Simulation summary

Q: What does r2SCAN+U give for monoclinic Co$_{7}$MnAu$_{8}$O$_{16}$ in C2/m, No. 12 (remark: the magnetic order is undecided)?
A: The magnetic moment is 0.12 μB per atom.

Q: What does DFT (r2SCAN) give for rhombohedral Tl$_{4}$BaV$_{2}$O$_{8}$ in R$\bar{3}$m, No. 166?
A: The magnetic moment is 0.00 μB per atom.

Task: estimate the DFT (r2SCAN) result for orthorhombic Co$_{2}$AlB$_{2}$ in Cmmm, No. 65.
Answer: magnetic moment 0.00 μB per atom

Q: What does DFT (r2SCAN) give for rhombohedral Cu$_{3}$Te in R$\bar{3}$m, No. 166?
A: The magnetic moment is 0.00 μB per atom.

Task: estimate the DFT (r2SCAN) result for monoclinic Sr$_{3}$Al$_{2}$As$_{4}$ in C2/c, No. 15.
Answer: magnetic moment 0.00 μB per atom

Task: estimate the r2SCAN+rVV10 result for KEuSi in Cmcm.
Answer: magnetic moment 2.49 μB per atom

Task: estimate the r2SCAN+rVV10 result for tetragonal RaAc$_{11}$Sb$_{4}$Te$_{8}$ in P4/mmm, No. 123.
Answer: magnetic moment 0.00 μB per atom

Task: estimate the rev-vdW-DF2 result for trigonal TeS$_{2}$ (tellurium disulfide) in P$\bar{3}$, No. 147.
Answer: magnetic moment 0.00 μB per atom

Task: estimate the DFT (r2SCAN) result for rhombohedral K$_{3}$WO$_{5}$ in R$\bar{3}$m, No. 166.
Answer: magnetic moment 0.00 μB per atom

Q: What does DFT (r2SCAN) give for K2TlIn3O6 in C2/m?
A: The magnetic moment is 0.00 μB per atom.

Task: estimate the DFT (r2SCAN) result for orthorhombic LiCa$_{2}$CeSeS$_{3}$ in Cmcm, No. 63 (remark: the magnetic order is undecided).
Answer: magnetic moment 0.00 μB per atom

Task: estimate the HSE06+D3 result for CuGaGe2P4 in I-42m.
Answer: magnetic moment 0.00 μB per atom

Q: What does DFT (r2SCAN) give for orthorhombic W$_{2}$Mo$_{2}$C$_{3}$ in Pmn2$_{1}$, No. 31?
A: The magnetic moment is 0.00 μB per atom.

Task: estimate the DFT (r2SCAN) result for cubic Rh$_{2}$Bi in Fm$\bar{3}$m, No. 225.
Answer: magnetic moment 0.00 μB per atom

Task: estimate the DFT (r2SCAN) result for cubic MnAuSn in F$\bar{4}$3m, No. 216.
Answer: magnetic moment 1.40 μB per atom
Measurements on it find a saturation moment per atom of 1.267 μB (saturation magnetisation).

Task: estimate the DFT (r2SCAN) result for trigonal CrFe$_{2}$ in P$\bar{3}$m1, No. 164.
Answer: magnetic moment 1.35 μB per atom

Q: What does r2SCAN+rVV10 give for Y2CClF in P321?
A: The magnetic moment is 0.00 μB per atom.

Q: What does DFT (r2SCAN) give for cubic Li$_{4}$Pb$_{12}$SiO$_{16}$ in I$\bar{4}$3m, No. 217?
A: The magnetic moment is 0.00 μB per atom.

Q: What does DFT (r2SCAN) give for Mn2Pt5Ga in Pbam?
A: The magnetic moment is 0.00 μB per atom.

Task: estimate the r2SCAN+rVV10 result for MgCoSc2SbI4 in P3m1.
Answer: magnetic moment 0.00 μB per atom

Task: estimate the r2SCAN+U result for monoclinic LiCuO$_{2}$ in P2$_{1}$/m, No. 11.
Answer: magnetic moment 0.00 μB per atom

Q: What does r2SCANh give for BeSiAs2 in Pna21?
A: The magnetic moment is 0.00 μB per atom.

Q: What does hybrid DFT (HSE06) give for trigonal MgPd$_{2}$Zn$_{2}$ in P$\bar{3}$m1, No. 164?
A: The magnetic moment is 0.00 μB per atom.

Q: What does DFT (r2SCAN) give for tetragonal BaLaMgRuO$_{6}$ in I$\bar{4}$, No. 82?
A: The magnetic moment is 0.00 μB per atom.